crystal, symmetry, case, functional, remark, valence band maximum below the vacuum level [eV], experiment
rock-salt CaSe, Fm-3m, "(110) surface, 6.3 Å film", DFT-PBEsol, -, 4.0, -
(110) cubic BSb surface, -, 7.4-Å-thick slab, DFT-PBEsol, -, 4.8, -
3R-WS2, R3m, "sheet, 3 layers", PBE0@PBE, doubtful, 5.6, "WS2 (R3m): ionisation energy 5.74 eV (film, 1 layer)"
(11-20) ordered CdSe0.5Te0.5 surface, P3m1, 6.7-Å-thick slab, DFT (LDA), -, 5.8, -
α-GeSe, Pnma, "ultrathin sheet, 3L", rev-vdW-DF2, -, 4.7, "GeSe (orthorhombic (GeS-type, Pnma)): ionisation energy 5.47 eV (photoemission)"
galena (PbS), -, "(001) facet, 9.0-Å-thick slab", AM05, -, 4.4, PbS (Fm-3m): ionisation energy 5 eV (photoemission threshold)
InGaSSe, -, sheet, PBE+D3, doubtful, 6.5, -
(111) PbF2 surface, Fm-3m, 17.0-Å-thick slab, DFT-PBEsol, -, 6.6, -
(110) zinc-blende BeTe surface, -, 9.9-Å-thick slab, DFT-PBE, -, 5.2, -
(001) orthorhombic NaO4Cl surface, -, 14.2-Å-thick slab, DFT-PBEsol, -, 7.6, -
Ga4TeSeS2, -, ultrathin sheet, MS2, doubtful, 5.6, -
(110) zinc-blende InSb surface, -, 6.9-Å-thick slab, DFT-HSE06, -, 5.0, "ionisation energy 4.77 eV (single crystal, (110) face, 300 K, p-type, 5e14 cm-3, photoelectric emission)"